## Ag4Cu in P4/mmm
r2SCAN+SOC results
density of states within about 0.4 eV of the Fermi energy: 0.265 states/eV per atom

## Sc4As3Se in Cmmm, neutral Se vacancy, 32-atom cell
r2SCAN+D3(BJ)-ATM results
density of states within about 0.4 eV of the Fermi energy: 0.296 states/eV per atom

## BaCo₂Ge₂ in No. 139
PBEsol+SOC results
density of states within about 0.4 eV of the Fermi energy: 0.562 states/eV per atom

## gadolinium chromate(V) zircon
r²SCAN results
density of states within about 0.4 eV of the Fermi energy: 0.381 states/eV per atom
spin polarization ratio near the Fermi energy: 99.97 %
largest on-site spin moment: 6.765 μB
experimental value: ordered moment = 6.8 μB (for Gd, 2 K, neutron powder diffraction)